Simulation summary

crystal & space group & case & functional & volume [Å³ per atom] & measured \\
\hline
Nb₃TaO₈ & #21 & -2% biaxial strain in the (100) plane & PET-OMat-S (machine-learned potential) & 12.2 & - \\
Li₂AgBi & #216 & +1% uniaxial strain along [001] & PBEsol & 19.0 & unstrained Li2AgBi (F-43m): volume 19.10 Å³/atom (diffraction) \\
Sr₂TiSnO₆ & #87 & at 2 GPa & SevenNet-0 (machine-learned potential) & 12.8 & - \\
Mg₂AuIn & #25 & +1% biaxial strain in the (010) plane & PET-OMat-S (machine-learned potential) & 21.3 & - \\
Zn₆B₂C₃O₃ & #25 & at 3 GPa & LDA & 10.7 & - \\
wurtzite SiGe & #186 & +0.8% biaxial strain in the (10-10) plane & GFN1-xTB (tight binding) & 23.4 & - \\
Ti₂NbMoAl₁₂ & #47 & -1.5% biaxial strain in the (100) plane & PBEsol & 15.1 & - \\
Ta₃W₂C₅ & #139 & - & PET-OMAD-S (machine-learned potential) & 10.7 & - \\
VOCl & #59 & - & r2SCAN+D3(BJ) & 16.3 & volume 16.44 Å³/atom (diffraction) \\
MoWS₄ & #12 & +1% biaxial strain in the (100) plane & PBE+D3(BJ) & 17.6 & - \\
Sc₄InN₅ & #166 & -2% biaxial strain in the (0001) plane & MACE-MPA-0 (machine-learned potential) & 11.5 & - \\
Fe₂CoNi & #123 & -2% biaxial strain in the (001) plane & EAM (force field) & 11.4 & - \\
ScYAl2O6 & P-3m1 & at 2.5 GPa & MACE-MPA-0 (machine-learned potential) & 11.2 & - \\
OsTcO₆ & #123 & +1.5% uniaxial strain along [001] & PBEsol & 13.1 & - \\
Al2AsSb & R3m & - & optB88-vdW & 26.9 & - \\
HfGeTiSiO8 & I-4m2 & at 20 GPa & BLYP & 10.6 & - \\